## pyrochlore calcium pyroniobate
hybrid DFT (HSE06) results
heat of formation: -2.99 eV/atom
measured: Ca2Nb2O7 (P21): formation enthalpy -3346 kJ/mol (298.15 K)

## LaAgSi$_2$ in Cmcm
DFT (r2SCAN) results
heat of formation: -0.58 eV/atom

## Zr$_2$NbGe$_2$ in P4/mbm
DFT (r2SCAN) results
heat of formation: -0.84 eV/atom

## Ni2Ru in C2/m
DFT (r2SCAN) results
heat of formation: 0.11 eV/atom

## Mg$_2$InPN$_4$ in Pmn2$_1$
DFT (r2SCAN) results
heat of formation: -0.87 eV/atom

## freieslebenite AgPbSbS$_3$
DFT (r2SCAN) results
heat of formation: -0.39 eV/atom

## Cu$_7$Zn$_9$ in Pm$\bar{3}$m
DFT (r2SCAN) results
heat of formation: -0.09 eV/atom

## BaSnP in P4/nmm
DFT (r2SCAN) results
heat of formation: -0.86 eV/atom

## LaBiSe in P4/nmm
DFT (r2SCAN) results
heat of formation: -1.66 eV/atom

## Sc$_3$SiTe$_2$ in C2/m
r²SCAN+rVV10 results
heat of formation: -1.22 eV/atom

## Y$_9$U$_5$O$_{28}$ in P$\bar{1}$
hybrid DFT (HSE06) results
heat of formation: -3.63 eV/atom

## CaSc3Ni8 in R3m
DFT (r2SCAN) results
heat of formation: -0.38 eV/atom